Simulation summary

Calculations on Ca3Ga3Ge2TaO14 in #150 with a hybrid's calculation of manganese's light (HSE06 ΔSCF on r2SCAN+U's structure, scaled to measurement) yield a photon energy of Mn(II) emission of 2.126 eV.